Calculated properties

- intermetallic FePtPdNi (Pmmm), (010)-plane biaxial strain: -0.75%: LAK magnetic moment 1.27 Bohr magnetons per atom
- yttrium scandium gallium nitride (YScGa$_{4}$N$_{6}$) (Cm), +2.4% (001) biaxial strain, out-of-plane dimension fixed: rev-vdW-DF2 orientationally averaged effective hole mass (harmonic average) 2.223 m0
- intermetallic FeCoPtNi (Pmmm), (001)-plane biaxial strain: -0.8%: DFT (PBE) magnetic moment 1.39 Bohr magnetons per atom; vs lab value: unstrained Fe0.25Co0.25Ni0.25Pt0.25 (alloy, Fm-3m): saturation moment per atom 1.456 μB (50 K, isothermal magnetization curve)
- titanium vanadium oxide (TiVO$_{4}$) (P$\bar{4}$2$_{1}$m), (001)-plane biaxial strain: +1.5%: PBE+U calculated bandgap energy 1.22 eV
- intermetallic W$_{3}$Mo$_{2}$ (Fmmm), (001)-plane biaxial strain: +1%: DFT (PBE) volume per atom 16.2 Å³/atom
- strontium hafnium titanium oxide (Sr$_{2}$HfTiO$_{6}$) (P4/mmm), 3 GPa: SevenNet-l3i5 (machine-learned potential) volume per atom 13.1 Å³/atom
- indium gallium aluminum nitride (In$_{2}$GaAlN$_{4}$) (P3m1), ordering with P3m1 symmetry, 30% of pairs unlike: PET-OMAD-S (machine-learned potential) E$_{form}$ -0.44 eV per atom
- PbGeC$_{2}$ (P3m1), lattice fixed to that of PbSiC$_{2}$: PET-MAD-S 1.6 (machine-learned potential) bulk modulus 177 GPa
- intermetallic CoAgAl (P3m1): DFT (PBE) D(E) averaged from about 0.2 eV below to about 0.2 eV above E$_{F}$ 0.738 states/eV per atom, average v$_{F}$ 3.230 10⁵ m/s, spin polarization P close to the Fermi level -43.59 %, largest on-site spin moment 1.047 μB
- YScInN3 (Imm2), on the lattice of YScGaN3: optB88-vdW calculated bandgap energy 1.21 eV
- wurtzite CuCl: SevenNet-0 (machine-learned potential) arithmetic mean of the Voigt and Reuss shear moduli 11.60 GPa, Young's modulus (Voigt–Reuss–Hill average) 32.67 GPa, elastic tensor component C$_{11}$ 73.49 GPa, elastic tensor component C$_{12}$ 53.01 GPa, elastic tensor component C$_{13}$ 48.67 GPa, elastic tensor component C$_{33}$ 91.12 GPa; vs lab value: CuCl (F-43m): Young's modulus 24.8 GPa; CuCl (zincblende, F-43m): shear modulus 8.78 GPa (Hill average from single-crystal stiffnesses, ultrasonic pulse)
- scandium titanium nitride (ScTiN$_{2}$) (P4/mmm), ordering with P4/mmm symmetry, 22% of pairs unlike: DFT (PBEsol) E$_{form}$ -2.00 eV per atom
- magnesium gallium phosphide (Mg$_{3}$GaP) (Pm$\bar{3}$m): RPBE D(E) averaged from about 0.2 eV below to about 0.2 eV above E$_{F}$ 0.547 states/eV per atom, arithmetic mean of the Voigt and Reuss shear moduli 18.31 GPa, Young's modulus (Voigt–Reuss–Hill average) 47.60 GPa, elastic tensor component C$_{11}$ 80.28 GPa, elastic tensor component C$_{12}$ 19.41 GPa, elastic tensor component C$_{44}$ 12.86 GPa
- Tl$_{2}$Ga$_{2}$SeTe$_{3}$ (Cmmm): PET-OMat-S (machine-learned potential) volume per atom 31.4 Å³/atom
- scandium gallium aluminum sulfide (Sc$_{2}$GaAlS$_{6}$) (R3): DFT (PBE) ρ 3.159 g/cc, mean distance to the closest neighbouring atom 2.418 angstrom, a 6.361 angstrom, lattice parameter c 17.05 angstrom, mean S-site bond distance (CN = 4) 2.543 angstrom
- silver vanadium titanium oxide (AgVTiO$_{4}$) (Cmcm): PBE+U E$_{form}$ -2.28 eV per atom
- K2NiGaF7 (Imma): PBE+U volume per atom 14.6 Å³/atom
- calcium iron tantalum oxide (Ca$_{2}$FeTaO$_{6}$) (P4/mmm): DFT (PBEsol) D(E) averaged from about 0.2 eV below to about 0.2 eV above E$_{F}$ 0.289 states/eV per atom, spin polarization P close to the Fermi level -52.01 %, largest on-site spin moment 2.410 μB
- MoVAl (I4mm): DFT (PBEsol) D(E) averaged from about 0.2 eV below to about 0.2 eV above E$_{F}$ 0.662 states/eV per atom, average v$_{F}$ 2.735 10⁵ m/s
- HfZr2TiO8 (Pmm2): DFT-LDA a 3.493 angstrom, cell length b 6.992 angstrom, lattice parameter c 5.096 angstrom, ρ 7.162 g/cc, mean distance to the closest neighbouring atom 1.984 angstrom, minimum first-shell distance around Zr 1.982 angstrom
- strontium titanium oxide (SrTiO$_{3}$) (Amm2), 1.5 GPa: DFT (PBE) volume per atom 12.1 Å³/atom; vs lab value: SrTiO3 (Pm-3m) at ambient pressure: volume 11.91 Å³/atom (diffraction)
- Nb$_{8}$AsP$_{7}$ (C2): PET-MAD-S 1.6 (machine-learned potential) arithmetic mean of the Voigt and Reuss shear moduli 98.41 GPa, Young's modulus (Voigt–Reuss–Hill average) 247.0 GPa
- Ga$_{6}$PNAs$_{4}$ (Pmm2): PET-OMat-S (machine-learned potential) E$_{form}$ -0.27 eV per atom
- hafnium zirconium sulfide (HfZr$_{3}$S$_{8}$) (C222): DFT-LDA arithmetic mean of the Voigt and Reuss shear moduli 37.87 GPa, Young's modulus (Voigt–Reuss–Hill average) 94.34 GPa, Voigt-Reuss-Hill Poisson ratio ν$_{VRH}$ 0.246, speed of sound (longitudinal, polycrystalline) 5.043 km/s, transverse wave speed c$_{T}$ in a polycrystalline solid 2.928 km/s, Θ$_{D}$ (elastic) 344.2 K
- IrCoNiSi6 (Imm2): SevenNet-l3i5 (machine-learned potential) (remark: without LO-TO splitting) ω$_{max}$(Γ) 357 cm-1
- Si$_{2}$GeO$_{6}$ (C222), +3% (001) biaxial strain, out-of-plane dimension fixed: DFT (PBE) (remark: doubtful) orientationally averaged effective hole mass (harmonic average) 2.977 m0, energy relative to the unstrained structure 18.89 meV atom⁻¹
- cesium rubidium zirconium iodide (CsRbZrI$_{6}$) (F$\bar{4}$3m): DFT (PBE) (remark: doubtful) orientationally averaged effective hole mass (harmonic average) 1.000 m0
- lanthanum gallium scandium oxide (LaGaSc$_{2}$O$_{6}$) (R3), -3.6% (10$\bar{1}$0) biaxial strain, out-of-plane dimension fixed: DFT (PBE) orientationally averaged effective hole mass (harmonic average) 1.721 m0, mean in-plane stress σ$_{∥}$ (positive = tensile) -14.03 GPa
- palladium nickel silicide (PdNiSi$_{4}$) (R$\bar{3}$m), lattice fixed to that of CoNiSi$_{4}$: DFT (PBEsol) mean distance to the closest neighbouring atom 2.258 angstrom, mean Pd-site bond distance (CN = 8) 2.357 angstrom
- GeSb$_{2}$Te$_{4}$, 2D sheet: HSE06@PBE calculated smallest direct gap 0.940 eV
- In$_{3}$GaSe$_{3}$S (P3m1): rVV10 volume per atom 28.8 Å³/atom
- Pt$_{2}$Ru$_{2}$GeSi$_{3}$ (Pm), (001)-plane biaxial strain: -1.5%: r2SCAN meta-GGA (remark: doubtful) D(E) averaged from about 0.2 eV below to about 0.2 eV above E$_{F}$ 0.052 states/eV per atom